First-principles data

formula, space group, system, theory, remark, result, observed
Hf2Ti2VN5, I4/mmm, at 16 GPa, DFT-PBEsol, -, lattice constant a 3.013 Å; lattice constant c 21.16 Å; density 9.920 g/cm³; mean distance to the nearest neighbour 2.046 Å; shortest distance from Hf to its first shell of neighbours 2.125 Å; longest distance from Hf to its first shell of neighbours 2.270 Å, -
InSbSe2Te, "R3m, no. 160", -, PBE+D3(BJ), -, calculated band gap 0.29 eV, -
hexagonal WSi2, "P6222, no. 180", -, DFT-PBEsol, -, bulk modulus 232 GPa, WSi2 (I4/mmm): bulk modulus 222 GPa
RuCoNiSi6, I4mm, -, SevenNet-0 (machine-learned potential), -, volume 13.8 Å³ per atom, -
rock-salt AgF, -, -, DFT (LDA), doubtful, density of states within about 0.2 eV of the Fermi level 0.237 states/eV per atom, -
ordered Sn0.5Ge0.5O2, "Cmmm, no. 65", -, DFT (LDA), -, volume 10.4 Å³ per atom, -
ordered W0.5Mo0.5O3, "P21, no. 4", uniaxial strain ∥ [010]: -2.25%, DFT-PBE, -, hole mass (harmonic mean over directions) 1.684 m_e, -
ScBi2AlO6, "R3, no. 146", (0001)-plane biaxial strain: +2%, DFT-HSE06, -, calculated band gap 4.21 eV, -
cubic SnTe, -, (001)-plane biaxial strain: +1.5%, DFT-r2SCAN, -, calculated smallest direct gap 0.211 eV, "unstrained SnTe (rock salt, Fm-3m): band gap 0.18 eV"
TaVMoO8, "Cm, no. 8", (100)-plane biaxial strain: -1.5%, PET-OMat-S (machine-learned potential), -, volume 13.5 Å³ per atom, -
ordered ZnS0.5Te0.5, "P3m1, no. 156", -, PET-MAD-S 1.6+D3(BJ) (machine-learned potential), -, shear modulus (Hill average) 27.94 GPa; Young's modulus (Hill average) 72.68 GPa; elastic constant C11 98.81 GPa; elastic constant C12 42.73 GPa; elastic constant C13 35.98 GPa; elastic constant C33 121.1 GPa, -
In3Au5O4, "C2/m, no. 12", -, DFT-PBE, -, energy of formation -0.20 eV per atom, -
Ga3SbN4, Cm, on the lattice of Ga3AlN4, DFT-PBEsol, -, mean electron mass 0.44 electron masses, -
MnTe, "P63/mmc, no. 194", (11-20)-plane biaxial strain: +0.5%, DFT-PBEsol, -, "mean Fermi velocity 3.270 10⁵ m/s; largest spin moment on one atom 3.767 μB; energy relative to the unstrained cell 0.160 meV/atom; mean in-plane stress, positive in tension 0.391 GPa", "unstrained MnTe (NiAs type, P63/mmc): ordered moment 5 μB (for Mn)"
Sn9C, "Cm, no. 8", -, PET-OMAD-S (machine-learned potential), -, lowest optical phonon at the zone centre (negative if imaginary) 27.65 cm⁻¹, -
PdLiAl4, R-3m, at 7.5 GPa, DFT-PBE, -, volume 16.1 Å³ per atom, -
WNiAl10, P312, -, DFT-PBEsol, -, density 4.742 g/cm³; mean distance to the nearest neighbour 2.727 Å; lattice constant a 4.829 Å; lattice constant c 8.883 Å; mean distance from the Ni site to its 12 nearest neighbours 2.749 Å, -
In5NP3As, "Cm, no. 8", -, PET-OMat-S (machine-learned potential), -, shear modulus (Hill average) 31.78 GPa; Young's modulus (Hill average) 81.36 GPa, -
LaCl3, "P63/m, no. 176", in the unit cell of LaBr3, DFT-r2SCAN, -, mean distance to the nearest neighbour 3.008 Å; mean distance from the Cl site to its 11 nearest neighbours 3.449 Å, -
Ti4VCN4, "R3m, no. 160", "under uniaxial strain of +1% in the [0001] direction, other dimensions fixed", DFT-r2SCAN, -, density of states within about 0.2 eV of the Fermi level 0.466 states/eV per atom, -
Sr3ZrTi2O9, P-3m1, "+3% uniaxial strain along [0001], other dimensions held", DFT (LDA), -, "energy relative to the unstrained cell 9.390 meV/atom; uniaxial stress, positive in tension 8.279 GPa", -
W6RhPt, "P4/mmm, no. 123", "(001) in-plane biaxial strain of +2%, no out-of-plane cell relaxation", DFT-r2SCAN, -, "density of states within about 0.2 eV of the Fermi level 0.882 states/eV per atom; energy relative to the unstrained cell 23.98 meV/atom; mean in-plane stress, positive in tension 11.86 GPa", -
InP, "P-6m2, no. 187", -, DFT-PBE, -, density of states within about 0.2 eV of the Fermi level 0.486 states/eV per atom; mean Fermi velocity 8.331 10⁵ m/s; energy relative to the zinc blende structure 411.8 meV/atom, -
Ni2InSb, "Pmn21, no. 31", -, DFT-PBEsol, -, volume 16.0 Å³ per atom, -
beta-Hg, "I4/mmm, no. 139", -, revPBE, -, calculated band gap 0.00 eV, "band gap 0 eV (β, a metal, no gap)"
ordered Si0.5Ge0.5, "R-3m, no. 166", -, PET-OMat-S (machine-learned potential), without LO-TO splitting, top optical phonon 472 cm⁻¹, "Si0.5Ge0.5 (diamond-type random alloy, Fd-3m): highest zone-centre phonon 490 cm⁻¹ (film, 300 K, Raman scattering)"
ZnIn2S4, Fd-3m, +1.6% uniaxial strain along [111], HSE06@PBE, -, calculated smallest direct gap 2.515 eV, "unstrained ZnIn2S4 (hexagonal, P63mc): band gap 2.5 eV (powder, 300 K, UV-Vis diffuse reflectance)"
2H-CuInO2, P63/mmc, -, DFT-PBE, -, mean electron mass 0.50 electron masses, -
La2CuAl, P4/mmm, -0.5% uniaxial strain along [001], DFT-PBE, -, mean transverse strain 0.184 %, -
CdI2-type HfSe2, -, -, rev-vdW-DF2, without LO-TO splitting, top optical phonon 215 cm⁻¹, -
rutile SnO2, "P42/mnm, no. 136", -, MACE-MPA-0 (machine-learned potential), -, energy relative to the Fddd structure -390.3 meV/atom, -
ordered In0.5Ga0.5P, "Pmn21, no. 31", -, DFT-PBEsol, -, volume 22.6 Å³ per atom, -